Calculated properties

- D022 VNi₃: r2SCAN (remark: without LO-TO splitting) top zone-centre optical mode 279 cm-1
- Mg2HgZn3O6 (P3m1): MACE-MPA-0 (machine-learned potential) (remark: without LO-TO splitting) top zone-centre optical mode 552 cm-1
- orthorhombic ordered Ge₀.₂₅Si₀.₇₅ (Pmmn, No. 59): PET-OMAD-S (machine-learned potential) (remark: without LO-TO splitting) top zone-centre optical mode 492 cm-1; vs experiment: Ge0.25Si0.75 (diamond-type random alloy, Fd-3m): highest zone-centre phonon 502 cm⁻¹ (film, 300 K, Raman scattering)
- monoclinic ordered Mg₀.₅Cd₀.₂₅Zn₀.₂₅Te (Cm, No. 8), +0.75% uniaxial strain along [010]: PBEsol (remark: without LO-TO splitting) top zone-centre optical mode 262 cm-1
- NaLiSc2Te4 (I-4), on the lattice of NaLiGa2Te4: PET-OMAD-S+D3(BJ) (machine-learned potential) (remark: without LO-TO splitting) top zone-centre optical mode 375 cm-1
- CsIrSe2 (R-3m), on the lattice of CsIrS2: PBEsol (remark: without LO-TO splitting) top zone-centre optical mode 255 cm-1
- orthorhombic SiSSe (Ima2, No. 46), +1% biaxial strain in the (010) plane: rVV10 (remark: doubtful: it relaxed to a cell whose proportions differ from the given one's by over 8%; without LO-TO splitting) top zone-centre optical mode 543 cm-1
- tetragonal ordered Cd₀.₂₅Hg₀.₅Zn₀.₂₅Te (P4̄m2, No. 115), -1% biaxial strain in the (110) plane: PBEsol (remark: without LO-TO splitting) top zone-centre optical mode 173 cm-1
- rhombohedral In₅Ga₂P₅As₂ (R3m, No. 160), -0.75% biaxial strain in the (0001) plane: r2SCAN (remark: without LO-TO splitting) top zone-centre optical mode 369 cm-1
- SnC2N2Se2 (P-1): rVV10 (remark: without LO-TO splitting) top zone-centre optical mode 2064 cm-1
- trigonal In₄Al₂P₃Sb₃ (P3m1, No. 156): PBEsol (remark: without LO-TO splitting) top zone-centre optical mode 420 cm-1
- rhombohedral ordered BiSbS₁.₅Te₁.₅ (R3̄m, No. 166), +2.25% shear strain between [1-100] and [0001]: r²SCAN+D3(BJ) (remark: without LO-TO splitting) top zone-centre optical mode 244 cm-1
- tetragonal ZrPtNiZn (I4̄m2, No. 119): PET-OMat-S (machine-learned potential) (remark: without LO-TO splitting) top zone-centre optical mode 194 cm-1
- tetragonal Cs₂TaOI₄Br (I4mm, No. 107): SevenNet-l3i5 (machine-learned potential) (remark: without LO-TO splitting) top zone-centre optical mode 965 cm-1
- trigonal AlSiP (P3m1, No. 156): r2SCAN (remark: without LO-TO splitting) top zone-centre optical mode 500 cm-1
- rhombohedral KCa₂InCl₆ (R3, No. 146): r2SCAN (remark: without LO-TO splitting) top zone-centre optical mode 257 cm-1
- tetragonal ordered ZnS₀.₄Te₀.₆ (I4̄m2, No. 119): PBEsol (remark: without LO-TO splitting) top zone-centre optical mode 282 cm-1
- tetragonal ordered Mg₀.₅Hg₀.₅GeAs₂ (I4̄, No. 82): r2SCAN (remark: without LO-TO splitting) top zone-centre optical mode 296 cm-1
- orthorhombic VTi₃C₂Si₂ (Pmm2, No. 25): PBEsol (remark: without LO-TO splitting) top zone-centre optical mode 722 cm-1
- orthorhombic ordered In₀.₅Al₀.₅P₀.₅Sb₀.₅ (Pmm2, No. 25): PBEsol (remark: without LO-TO splitting) top zone-centre optical mode 377 cm-1
- monoclinic Hf₂SnSSe₅ (Cm, No. 8), +3% uniaxial strain along [010]: PET-OMat-S+D3(BJ) (machine-learned potential) (remark: without LO-TO splitting) top zone-centre optical mode 282 cm-1
- hexagonal CSi₃ (P6̄m2, No. 187), +0.75% biaxial strain in the (0001) plane: GFN1-xTB (tight binding) (remark: without LO-TO splitting) top zone-centre optical mode 674 cm-1
- monoclinic vanadium diarsenide (VAs₂) (C2/m, No. 12): PET-OMAD-S (machine-learned potential) (remark: without LO-TO splitting) top zone-centre optical mode 332 cm-1
- ZrAgGe2 (P4/nmm): r2SCAN (remark: without LO-TO splitting) top zone-centre optical mode 220 cm-1